First-principles data

Ag2CuIn4 [C2/m]; PET-OMat-S (machine-learned potential); volume: 22 Å³/atom
tetragonal CrCu5As [P4/mmm, #123]; DFT-PBEsol (remark: not the ground state; doubtful); magnetocrystalline anisotropy (positive for an easy axis): -0.012 meV/atom
La2Sn2O7 pyrochlore, -2% [001] uniaxial strain; DFT-r2SCAN; computed band gap: 3.5 eV; vs lab value: unstrained La2Sn2O7 (pyrochlore, Fd-3m): band gap = 4.5 eV
IrSn2 [Fm-3m], +1.5% biaxial strain in the (110) plane, other dimensions held; PET-MAD-S 1.6 (machine-learned potential); energy relative to the unstrained cell: 6.880 meV/atom; mean in-plane stress, positive in tension: 3.276 GPa
hexagonal NiS2 [P6_3mc, #186]; optB86b-vdW; density of states within about 0.2 eV of the Fermi level: 0.364 states/eV per atom
CaAlBr6 [Fm-3m]; PET-MAD-S 1.6 (machine-learned potential); formation energy: -1.4 eV/atom
cubic Y2Si2O7 [Fd-3m, #227], +1% [110] uniaxial strain; DFT-PBEsol; volume: 10 Å³/atom; vs lab value: unstrained Y2Si2O7 (C2/m): volume = 12.91 Å³/atom (100 K, diffraction)
Ni2Se3 [P21/m], on the lattice of Ti2Se3; DFT-PBEsol; computed band gap: 0.0 eV
orthorhombic Sc4CSeS2 [Cccm, #66]; DFT-PBEsol; bulk modulus: 107 GPa
orthorhombic SrPtH4 [Immm, #71]; HISS; volume: 12 Å³/atom
monoclinic Rh6PtCu [C2/m, #12]; DFT-PBEsol; density of states within about 0.2 eV of the Fermi level: 1.232 states/eV per atom
Ba2CoZnO2S2 [P3m1], +3.6% biaxial strain in the (0001) plane; HSEsol; computed band gap: 2.7 eV
rhombohedral Li2SiWO6 [R3, #146]; DFT-PBEsol; formation energy: -2.4 eV/atom
A15 Nb3Ge [Pm-3n]; SG4; formation energy: -0.4 eV/atom
Ba2MnMoO6 [Fm-3m], at 10 GPa; SCAN; density of states within about 0.2 eV of the Fermi level: 0.230 states/eV per atom; spin polarisation near the Fermi level: 15.32 %; largest spin moment on one atom: 4.294 μB; vs lab value: Ba2MnMoO6 (cubic rock-salt-ordered double perovskite, Fm-3m) at ambient pressure: ordered moment = 4.04 μB (powder, for Mn, neutron diffraction)
rhombohedral Sn2LaTaO6 [R-3, #148]; DFT-r2SCAN; elastic Debye temperature: 275.1 K
monoclinic TiSn3S4Se4 [Pm, #6], +3% [010] uniaxial strain; r2SCAN+rVV10; longest distance from Ti to its first shell of neighbours: 2.665 Å; mean transverse strain: -0.831 %
rhombohedral LaYSbBi [R3m, #160], uniaxial [11-20] strain of +2%, laterally clamped; BEEF-vdW; density of states within about 0.2 eV of the Fermi level: 0.144 states/eV per atom
tetragonal Fe2IrAl3 [P4/mmm, #123]; PBEsol+SOC; density of states within about 0.2 eV of the Fermi level: 0.671 states/eV per atom; largest spin moment on one atom: 0.625 μB; largest orbital moment on one atom, in size: 0.041 μB
Mo2NbSnS8 [Amm2], -2.4% uniaxial strain along [001]; DFT (LDA); density of states within about 0.4 eV of the Fermi level: 0.454 states/eV per atom
orthorhombic Pt5Al3 [Cmmm, #65]; MACE-MPA-0 (machine-learned potential); shear modulus (Hill average): 73.05 GPa; Young's modulus (Hill average): 196.7 GPa; Poisson's ratio (Hill average): 0.347; longitudinal speed of sound in a polycrystal: 4.583 km/s; transverse speed of sound in a polycrystal: 2.220 km/s; elastic Debye temperature: 302.6 K
trigonal Zr3S2Te4 [P3m1, #156]; BEEF-vdW; computed band gap: 0.0 eV
rhombohedral MnTeS2 [R-3m, #166], +2% (0001) biaxial strain, out-of-plane dimension fixed; DFT-PBEsol; mean distance to the nearest neighbour: 2.415 Å; shortest distance from S to its first shell of neighbours: 2.321 Å; longest distance from S to its first shell of neighbours: 2.321 Å
Hf4Zr2FeAs2 [Amm2], -2% uniaxial strain along [010]; HSE12; volume: 19 Å³/atom